{"formula": "cobalt pyrovanadate", "sg": "No. 43", "experiment": "Co2V2O7 (P21/c): volume 11.71 Å³/atom (diffraction)", "xc": "r2SCAN+U", "average volume per atom [Å³/atom]": 13}
{"formula": "NiMnO(AsO4)", "sg": "C2/c", "xc": "r2SCAN+U", "average volume per atom [Å³/atom]": 12}
{"formula": "LiRu2Si2", "sg": "I4/mmm", "xc": "r2SCAN", "average volume per atom [Å³/atom]": 16}
{"formula": "Sr₂LaInS₄", "sg": "No. 129", "xc": "r2SCAN", "average volume per atom [Å³/atom]": 27}
{"formula": "K₂Ca₂CuO₂(CO₃)₂", "sg": "No. 69", "xc": "r2SCAN", "average volume per atom [Å³/atom]": 13}
{"formula": "RaNiMn2O6", "sg": "Cmcm", "xc": "r2SCAN", "average volume per atom [Å³/atom]": 14}
{"formula": "Cu₂AsS₆", "sg": "No. 58", "xc": "r2SCAN+rVV10", "average volume per atom [Å³/atom]": 18}
{"formula": "ZrTiB₄", "sg": "No. 55", "xc": "r2SCAN", "average volume per atom [Å³/atom]": 10}
{"formula": "BaAu₂F₄", "sg": "No. 123", "xc": "r2SCAN+rVV10", "average volume per atom [Å³/atom]": 19}
{"formula": "Na₄W₅O₁₆", "sg": "No. 139", "xc": "r2SCAN", "average volume per atom [Å³/atom]": 12}
{"formula": "praseodymium bromide", "sg": "No. 176", "experiment": "volume 29.59 Å³/atom (diffraction)", "xc": "r2SCAN+rVV10", "average volume per atom [Å³/atom]": 30}
{"formula": "Sc2TcO5", "sg": "P42/m", "xc": "r2SCAN", "average volume per atom [Å³/atom]": 12}